DFT results

| formula | space group | case | method | remark | result | measured |
|---|---|---|---|---|---|---|
| trigonal ordered ZnSe<sub>0.5</sub>Te<sub>0.5</sub> | P3m1, trigonal | +0.75% biaxial strain in the (11-20) plane | DFT (PBE) | - | strain energy E<sub>s</sub> 0.713 meV per atom; average in-plane normal stress (+ tensile, − compressive) 0.677 GPa | - |
| Hg5S4Se | Immm | - | PET-MAD-S 1.6 (machine-learned potential) | without LO-TO splitting | highest Γ-point phonon frequency 230 cm⁻¹ | - |
| monoclinic MnCdCu<sub>4</sub>Si<sub>2</sub>Se<sub>8</sub> | Pm, monoclinic | - | PET-OMat-S+D3(BJ) (machine-learned potential) | - | isotropic shear modulus μ (Hill approximation) 23.38 GPa; Young's modulus E in the Hill approximation 62.94 GPa | - |
| Hg2AsBr | P3m1 | - | DFT (PBE) | - | electronic density of states near the Fermi level (within about 0.2 eV) 0.305 states/eV per atom; average band velocity magnitude at E<sub>F</sub> 6.251 10⁵ m/s | - |
| rhombohedral ordered CoGe<sub>0.25</sub>Si<sub>0.75</sub> | R3, rhombohedral | +1% biaxial strain in the (0001) plane, other dimensions held | r2SCAN meta-GGA | - | nearest-neighbor distance averaged over all atoms 2.317 Å; shortest Co–X distance (X in the first shell) 2.308 Å; longest center-to-vertex distance in the Co coordination polyhedron 2.778 Å | - |
| rock-salt NbC | Fm-3m | -1.5% biaxial strain in the (111) plane | r2SCAN meta-GGA | - | electronic density of states near the Fermi level (within about 0.2 eV) 0.348 states/eV per atom; average band velocity magnitude at E<sub>F</sub> 8.487 10⁵ m/s; strain energy E<sub>s</sub> 10.14 meV per atom; average in-plane normal stress (+ tensile, − compressive) -9.444 GPa | - |
| ScAl4GaN6 | P3m1 | - | PET-OMAD-S (machine-learned potential) | - | formation energy -1.35 eV per atom | - |
| Zr2InC MAX phase | P63/mmc | - | DFT (PBE) | - | formation energy -0.76 eV per atom | - |
| 2H-SiC | - | started as wurtzite | PET-OMat-S (machine-learned potential) | - | relative energy E<sub>rel</sub> (reference: P3m1 structure) 4.97 meV per atom | - |
| SiGe | Cm | - | DFT-LDA | doubtful: it includes the strain energy of another functional's geometry | formation energy 0.02 eV per atom | - |
| monoclinic ordered HgS<sub>0.75</sub>Se<sub>0.25</sub> | Pm, monoclinic | - | DFT (PBEsol) | - | cell volume per atom 26.4 Å3/atom | - |
| orthorhombic La<sub>2</sub>Pt<sub>2</sub>GaAs | Imm2, orthorhombic | - | DFT (PBEsol) | - | electronic density of states near the Fermi level (within about 0.2 eV) 0.485 states/eV per atom | - |
| B2 CoAl | Pm-3m, cubic | +4.5% uniaxial strain along [111] | SevenNet-0 (machine-learned potential) | - | cell volume per atom 11.9 Å3/atom | - |
| Sr2Ag5Zn5 | P6mm | +1% biaxial strain in the (0001) plane | PW91 | doubtful | electronic density of states near the Fermi level (within about 0.4 eV) 0.468 states/eV per atom | - |
| orthorhombic RuNi<sub>2</sub> | Amm2, orthorhombic | - | DFT (PBEsol) | - | electronic density of states near the Fermi level (within about 0.2 eV) 1.465 states/eV per atom | - |
| GeSnI4 | - | sheet | DFT (PBE) | - | conduction band minimum below the vacuum level 3.96 eV | - |
| AlB4P5 | Cm | - | PBE+D3(BJ) | - | formation energy -0.37 eV per atom | - |
| tetragonal ordered SrZr<sub>0.5</sub>Ti<sub>0.5</sub>O<sub>3</sub> | I4/m, tetragonal | - | DFT (PBEsol) | - | low-frequency dielectric constant 73.9 | - |
| orthorhombic AlBN<sub>2</sub> | Pmm2, orthorhombic | at 1 GPa | GLLB-SC | doubtful | reciprocal of the direction-averaged inverse hole effective mass 1.094 m_0 | - |
| monoclinic SnGe<sub>2</sub>O<sub>6</sub> | C2/c, monoclinic | +1% biaxial strain in the (001) plane | PET-MAD-S 1.6 (machine-learned potential) | - | strain energy E<sub>s</sub> 1.502 meV per atom; average in-plane normal stress (+ tensile, − compressive) 1.751 GPa | - |
| ZnCl<sub>2</sub> | - | isolated sheet | revPBE+D3(BJ) | without LO-TO splitting | highest Γ-point phonon frequency 278 cm⁻¹ | - |
| ordered TiS<sub>1.5</sub>Se<sub>0.5</sub> | - | isolated sheet, on the lattice of Hf2S3Se | DFT (PBEsol) | doubtful: the cells may differ in a second way, such as a distortion that only some of them made, so their differences needn't come from the stated change | computed E<sub>g</sub> 0.46 eV | - |
| tetragonal Ba<sub>2</sub>FeTaO<sub>6</sub> | P4/mmm, tetragonal | -4.5% uniaxial strain along [110] | r2SCAN meta-GGA | not the ground state | net magnetization 0.46 μB/atom | - |
| tetragonal FePt<sub>3</sub> | P4/mmm, tetragonal | +1% biaxial strain in the (001) plane | EAM (force field) | - | strain energy E<sub>s</sub> 2.216 meV per atom; average in-plane normal stress (+ tensile, − compressive) 2.519 GPa | - |
| fcc Ru | - | - | DFT (PBE) | - | cell volume per atom 13.8 Å3/atom | Ru (P63/mmc): volume 13.57 Å³/atom (diffraction) |
| rhombohedral ordered Ga<sub>1.5</sub>Al<sub>0.5</sub>S<sub>3</sub> | R3, rhombohedral | - | DFT (PBEsol) | doubtful | average high-frequency dielectric constant 9.867; orientationally averaged refractive index in the long-wavelength limit 3.141 | - |
| bct Sn | I4/mmm | +2.4% biaxial strain in the (110) plane, other dimensions held | LAK | - | electronic density of states near the Fermi level (within about 0.2 eV) 0.548 states/eV per atom; average band velocity magnitude at E<sub>F</sub> 14.73 10⁵ m/s; average in-plane normal stress (+ tensile, − compressive) 1.498 GPa | - |
| rocksalt NaBr | Fm-3m, cubic | - | HSE06 hybrid DFT | - | computed E<sub>g</sub> 5.27 eV | band gap 7.5 eV (NaCl structure, approximate value) |
| Sr2PtTeO6 | I4/m | - | DFT (PBE) | - | formation energy -1.66 eV per atom | - |
| Hf2Ti5N7 | C2/m | C2/m order with 52% unlike pairs | GFN1-xTB (tight binding) | - | frequency of the lowest Γ-point optical mode (negative values denote imaginary frequencies) 97.09 cm⁻¹ | - |
| antifluorite Mg<sub>2</sub>Sn | Fm-3m, cubic | at 1 GPa | DFT (PBEsol) | - | computed E<sub>g</sub> 0.00 eV | Mg2Sn (Fm-3m) at ambient pressure: band gap 0.33 eV (0 K, indirect) |
| alpha-NiS | P6<sub>3</sub>/mmc, hexagonal | - | DFT-LDA | - | electronic density of states near the Fermi level (within about 0.2 eV) 0.599 states/eV per atom; average band velocity magnitude at E<sub>F</sub> 3.650 10⁵ m/s | - |